{"formula": "rhombohedral Nb3Mo3CoAg", "sg": "R3", "case": "(0001) plane strained biaxially by -0.75%", "xc": "PBE", "net magnetization [μ_B/atom]": 0.17}
{"formula": "K2PtF6", "sg": "P-3m1", "lab value": "refractive index = 1.5 (powder, at 589 nm, along c, grain immersion in white light)", "xc": "r²SCAN", "lowest zone-centre optic mode frequency (negative when imaginary) [cm⁻¹]": 52.49, "mean clamped-ion dielectric constant": 2.355, "long-wavelength index of refraction (isotropic average)": 1.535, "Δn (ne − no)": -0.041}
{"formula": "Co2AgCu2", "sg": "R-3m", "case": "-1.2% biaxial strain in the (0001) plane", "xc": "PBE", "net magnetization [μ_B/atom]": 0.66}
{"formula": "Fe6AlAsN2", "sg": "I-42m", "xc": "PBE", "formation energy per atom [eV/atom]": -0.17}
{"formula": "NaCl-type SnSe", "lab value": "volume = 27.27 Å³/atom (diffraction)", "xc": "PET-MAD-S 1.6 (machine-learned potential)", "atomic volume [Å3/atom]": 27.4}
{"formula": "trigonal SnWS2Se2", "sg": "P3m1", "xc": "TPSS", "remark": "doubtful: it includes the strain energy of another functional's geometry", "formation energy per atom [eV/atom]": -0.28}
{"formula": "CdZn4Te5", "sg": "I-4m2", "case": "at 4 GPa", "xc": "PBEsol", "atomic volume [Å3/atom]": 27.2}
{"formula": "ThCr2Si2-type BaPd2As2", "sg": "I4/mmm", "lab value": "a = 4.486, c = 10.315 Å (high-temperature form, ThCr2Si2 type)", "xc": "PBE", "crystal density [g cm⁻³]": 7.627, "⟨dNN⟩ [Å]": 2.769, "a-axis lattice constant [Å]": 4.523, "unit cell dimension c [Å]": 10.64, "avg. NN distance at the Ba site (16 neighbors) [Å]": 3.492}
{"formula": "trigonal SnSi2", "sg": "P-3m1", "xc": "PET-MAD-S 1.6 (machine-learned potential)", "elastic constant C44 [GPa]": 31.32}
{"formula": "hexagonal ZnIn2S4", "sg": "P6_3mc", "case": "uniaxial [1-100] strain of -3%", "lab value": "unstrained ZnIn2S4 (hexagonal, P63mc): band gap = 2.5 eV (powder, 300 K, UV-Vis diffuse reflectance)", "xc": "HSE06+D3(BJ)-ATM", "calculated lowest direct bandgap [eV]": 0.923}
{"formula": "cubic VCoSi", "sg": "F-43m", "xc": "WC", "average electron effective mass [m_0]": 0.33}
{"formula": "orthorhombic AgTlSe", "sg": "Pnma", "xc": "r²SCAN", "bulk modulus [GPa]": 45}
{"formula": "tetragonal Y2Ga2AlN5", "sg": "I4mm", "xc": "MACE-MPA-0 (machine-learned potential)", "remark": "without LO-TO splitting", "top zone-centre optical mode [cm⁻¹]": 821}
{"formula": "orthorhombic TiSi", "sg": "Cmmm", "case": "uniaxial [010] strain of +2%", "xc": "PBEsol", "atomic volume [Å3/atom]": 14.3}
{"formula": "trigonal HfTaS3Se", "sg": "P3m1", "xc": "PBE+D3(BJ)", "elastic constant C33 [GPa]": 53.74, "elastic constant C44 [GPa]": 17.03}
{"formula": "rhombohedral ScBi2AlO6", "sg": "R3", "xc": "LAK", "remark": "doubtful: it includes the strain energy of another functional's geometry", "formation energy per atom [eV/atom]": -2.46}